Computed values

Within DFT-HSE06, Ga2 P4 Si1 Zn1 (I-42m) is found to have a calculated minimum vertical gap between the valence and conduction bands of 2.16 eV.

Within DFT-r2SCAN, B2 C1 S1 (I-42d) (remark: no self-trapped carrier was found) is found to have an energy gain upon hole self-trapping of 0.00 eV.

The (101) surface of BiThTe (P4/nmm) was studied in DFT-r2SCAN, where its work function Φ equals 4.01 eV.

Within DFT-r2SCAN, the neutral O vacancy (VO) in O1 Sc1 Ti1 (P4/nmm) is found to have a total magnetic moment change ΔM upon vacancy formation of 0.42 μ_B.

Nb2AlB6 (P6/mmm) was studied in DFT-r2SCAN, where its V/N equals 8.9 Å^3/atom.

Within r²SCAN+rVV10, the (021) surface of Mn2VO5 (C2/c) (remark: may be polar) is found to have a specific surface energy of 0.98 J/m^2.

Within DFT-HSE06, Al4 Ge1 Sb2 Se1 (I-42m) is found to have a calculated minimum vertical gap between the valence and conduction bands of 1.36 eV and a calculated band gap including spin-orbit coupling of 1.18 eV.

U2RhGa3 (Cm) was studied in DFT-r2SCAN, where its total magnetic moment per atom equals 0.92 μB/atom.

FeF3 (Fd-3m) was studied in r²SCAN+U, where its mass per unit volume equals 2.69 g/cm^3 and its energy above the lowest-energy combination of other phases equals 31 meV per atom. Measurements on FeF3 (R-3c) find a density of 3.5 g/cm³.

Al2 In1 Y2 (P4/mbm) was studied in r²SCAN+rVV10, where its Wulff-averaged surface energy equals 1.34 J/m^2, its Wulff area fraction of the main facet family equals 43 %, its Wulff shape flatness equals 1, its elongation ratio of the Wulff shape equals 1.15, its sphericity of the equilibrium crystal shape equals 0.95 and its formation energy of a 5 nm nanoparticle equals -0.315 eV per atom.

Within r²SCAN+rVV10, Ga2S3 (R-3c) is found to have a formation energy of -0.66 eV per atom. When Ga2S3 (Cc) is measured, the formation enthalpy is -516 kJ/mol (298 K, thermochemical tables).

Within DFT-r2SCAN, Cs2 Hf1 O3 (Cmc21) is found to have an energy gain upon hole self-trapping of 0.53 eV, a STH level depth of 1.27 eV and a depth of the self-trapped hole level on O of 1.27 eV.